Calculated properties

- hexagonal V₂CAs in No. 194: r²SCAN+D4 mean atomic volume 11.7 Å^3/atom
- gamma-tungsten oxide (W₁₈O₄₉): rev-vdW-DF2 mean atomic volume 13.3 Å^3/atom; vs expt.: volume = 13.16 Å³/atom (diffraction)